Calculated properties

crystal, space group, case, theory, remark, net magnetic moment μ [μ_B/atom], experiment
CuF2, "P4_2/mnm, #136", "+2.4% (001) biaxial strain, out-of-plane dimension fixed", DFT-PBEsol, -, 0.33, -
V2NiPb2O8, "P2_1/m, #11", -, DFT (r2SCAN), -, 0.00, -
WVO5, "Pmm2, #25", "+4.5% (001) biaxial strain, out-of-plane dimension fixed", DFT-PBE, -, 0.10, -
AuMn, "Pm-3m, #221", fixed MnZn cell, DFT-PBE, -, 1.83, -
Ga2Zn3Cu12Eu2, "R-3m, #166", -, PBE+U, -, 0.76, -
CuBa2B6O12, "R-3, #148", -, DFT-PBE, -, 0.05, -
Al2CuTi3, "P2/m, #10", -1% equibiaxial strain in (001), DFT-PBE, -, 0.10, -
Fe6Ca2SrO12, "P-6, #174", -, PBE+U, -, 0.00, -
Pb2AsVO6, "P4/mmm, #123", -, DFT-PBEsol, -, 0.11, -
Co7AgO8, "R-3m, #166", -, AM05, -, 0.03, -
AlCo3, P-6m2, -, DFT-PBE, -, 1.01, -
InCuF4, "Cmmm, #65", -, MS2, -, 0.04, -
B2 FeCo, -, -1.2% equibiaxial strain in (001), DFT-PBEsol, -, 2.22, unstrained FeCo (Pm-3m): saturation moment per atom = 2.4 μB (nearly complete atomic order)
Cr3TiLi4O8, "C2/m, #12", -, PBE+U, -, 0.12, -
RuZrSrBaO6, "Pmmm, #47", -, DFT (r2SCAN), doubtful, 0.20, -
CoPd, P-6m2, "+2.4% uniaxial strain along [11-20], other dimensions held", DFT (LDA), -, 1.10, "unstrained CoPd (Fm-3m): saturation moment per atom = 1.16 μB (extrapolated to 0 K and infinite field, magnetic induction)"
Bi3Eu, "P4/mmm, #123", "+1.5% (001) biaxial strain, out-of-plane dimension fixed", WC, -, 0.00, -
Co3Fe4, "R3, #146", pressurized to 10 GPa, DFT-PBEsol, -, 1.90, -
Fe7MnB4, "Cmm2, #35", "+2.4% (001) biaxial strain, out-of-plane dimension fixed", DFT-PBEsol, -, 1.11, -
MnZrSr2O6, "P4/mmm, #123", -, DFT-PBE, not the ground state, 0.30, -
PdRuFe2, "Pmmm, #47", -, DFT-PBEsol, -, 1.07, -
NiCrAs, "P-62m, #189", -, revPBE, -, 1.05, "saturation moment per atom = 0.3713 μB (powder, 4.2 K, SQUID magnetometry)"
PbRuSr2O6, "P4/mmm, #123", fixed Ba2RuPbO6 cell, DFT-PBEsol, -, 0.28, -
Ti3NiCu2S8, "R-3m, #166", "+1.6% (0001) biaxial strain, out-of-plane dimension fixed", DFT (LDA), -, 0.00, -